{"compound": "Mo1 S2 Se2 Sn1", "space_group": "P3m1, no. 156", "method": "rev-vdW-DF2", "remark": "doubtful", "DOS within ~0.2 eV of EF [states/eV per atom]": 0.223}
{"compound": "ordered W₀.₅Mo₀.₅Co₃", "space_group": "P6̄m2, no. 187", "system": "uniaxial strain ε = -1% along [0001]", "method": "DFT-PBE", "net magnetic moment μ [Bohr magnetons per atom]": 0.2}
{"compound": "Be2 Cl1 N2 Y1", "space_group": "P6̄m2, no. 187", "system": "ε_biax = +1.6% in the (0001) plane", "method": "GW (G0W0 from PBE)", "calculated band gap Eg [eV]": 2.6}
{"compound": "cubic WO₃", "experiment": "WO3 (P21/c): volume = 13.24 Å³/atom (diffraction)", "method": "DFT-r2SCAN", "atomic volume [Å³/atom]": 14}
{"compound": "Al1 As3 Ga2", "space_group": "Imm2, no. 44", "system": "ε_biax = +1.5% in the (001) plane", "method": "PET-OMAD-S (machine-learned potential)", "elastic strain energy [meV/atom]": 3.048, "mean in-plane stress (negative in compression) [GPa]": 1.405}
{"compound": "Ni1 Os1 Pt2", "space_group": "P4/mmm, no. 123", "method": "PET-OMat-S (machine-learned potential)", "remark": "without LO-TO splitting", "maximum zone-center phonon frequency (no LO-TO splitting) [cm-1]": 201}
{"compound": "Al2 N4 Sc1 Y1", "space_group": "P2/m, no. 10", "system": "keeping the ScInAl₂N₄ lattice", "method": "PET-MAD-S 1.6 (machine-learned potential)", "GH [GPa]": 170.2, "Hill Young's modulus EH [GPa]": 416.7}
{"compound": "ordered Cd₀.₅Hg₀.₅S", "space_group": "P3m1, no. 156", "system": "ε_biax = +1.5% in the (0001) plane", "method": "DFT-PBEsol", "elastic strain energy [meV/atom]": 3.128, "mean in-plane stress (negative in compression) [GPa]": 1.420}
{"compound": "Mo1 Si6 W2", "space_group": "C222, no. 21", "system": "ε_biax = +2% in the (001) plane", "method": "DFT-PBEsol", "longest W bond length in the first coordination shell [Å]": 2.716, "out-of-plane strain normal to (001) [%]": -1.224}
{"compound": "Li7Mg", "space_group": "P-6m2", "method": "DFT-PBEsol", "atomic volume [Å³/atom]": 20}
{"compound": "Ge2 Sc2 Se5", "space_group": "P3̄m1, no. 164", "method": "DFT-PBE", "electron effective mass m* [mₑ]": 0.24}
{"compound": "ordered ZrGe₀.₅Si₀.₅O₄", "space_group": "I4̄, no. 82", "system": "uniaxial strain ε = -1.2% along [001]", "method": "rigid-ion Morse (force field)", "atomic volume [Å³/atom]": 10}
{"compound": "inverse perovskite Sm₃InN", "system": "uniaxial strain ε = +0.75% along [001]", "method": "DFT-PBE", "calculated density [g/cm^3]": 7.638, "mean nearest-neighbour distance [Å]": 2.711, "shortest In–neighbor distance in the first coordination shell [Å]": 3.535, "longest In bond length in the first coordination shell [Å]": 3.551, "mean transverse normal strain [%]": -0.186}
{"compound": "delta-HfN", "experiment": "shear modulus = 141 GPa (isotropic average), Young's modulus = 411 GPa (rock salt), C11 = 679 GPa (rock salt), C12 = 119 GPa (rock salt), C44 = 150 GPa (295 K, neutron scattering), Poisson's ratio = 0.25 (cubic)", "method": "MACE-MPA-0 (machine-learned potential)", "GH [GPa]": 128.6, "Hill Young's modulus EH [GPa]": 335.1, "stiffness matrix element C11 [GPa]": 505.8, "stiffness matrix element C12 [GPa]": 172.2, "stiffness matrix element C44 [GPa]": 107.9, "Hill-averaged Poisson ratio": 0.303}
{"compound": "cotunnite-type PbF₂", "system": "+3.6% biaxial (001) strain at constant perpendicular cell length", "experiment": "unstrained PbF2 (CaF2 type, Fm-3m): band gap = 5.0 eV (approximate)", "method": "PBE0@PBE", "calculated direct gap Eg,dir [eV]": 6.587}
{"compound": "half-Heusler ErNiSb", "space_group": "F-43m", "system": "-2.25% biaxial strain in the (001) plane", "experiment": "unstrained ErNiSb (F-43m): volume = 20.55 Å³/atom (diffraction)", "method": "MACE-MPA-0 (machine-learned potential)", "atomic volume [Å³/atom]": 20}
{"compound": "Al2 Bi1 Fe1 O6", "space_group": "R3, no. 146", "method": "PET-OMat-S (machine-learned potential)", "remark": "not the ground state", "stiffness matrix element C44 [GPa]": 73.91, "Hill-averaged Poisson ratio": 0.276, "vL (polycrystal) [km s⁻¹]": 6.554, "shear sound speed (polycrystalline) [km s⁻¹]": 3.647, "Debye characteristic temperature from elastic data [K]": 551.1}
{"compound": "Bi3 Ge1 S7 Sb1", "space_group": "P3m1, no. 156", "method": "HSEsol", "calculated band gap Eg [eV]": 0.9}
{"compound": "Ta3PbS6", "space_group": "P63/mcm", "experiment": "band gap = 0 eV (a metal, no gap)", "method": "DFT-PBEsol", "calculated band gap Eg [eV]": 0.0}
{"compound": "ordered Hg₀.₂₅Zn₀.₇₅S₀.₅Se₀.₅", "space_group": "Amm2, no. 38", "system": "ε_biax = +1% in the (010) plane", "method": "WC", "atomic volume [Å³/atom]": 23}
{"compound": "Te1 Zn1", "space_group": "P6₄22, no. 181", "experiment": "Te1 Zn1 (phase not stated): band gap = 2.26 eV (300 K, direct; zincblende and wurtzite not distinguished)", "method": "HSE06@PBE", "calculated band gap Eg [eV]": 1.0}
{"compound": "O6 Pb1 Sn1 Sr2", "space_group": "P4/mmm, no. 123", "system": "pressure: 4 GPa", "method": "DFT-PBE", "volumetric change [%]": -3.000}
{"compound": "beta-tridymite SiO2", "space_group": "P63/mmc", "system": "+1.5% shear strain between [0001] and [1-100]", "method": "non-SCC DFTB (tight binding)", "elastic strain energy [meV/atom]": 0.541, "stress in shear [GPa]": 0.713}
{"compound": "33R-SiC", "system": "-3% strain along [11̄00], no Poisson relaxation", "method": "PET-OMat-S (machine-learned potential)", "elastic strain energy [meV/atom]": 14.66, "uniaxial stress (tension positive) [GPa]": -15.27}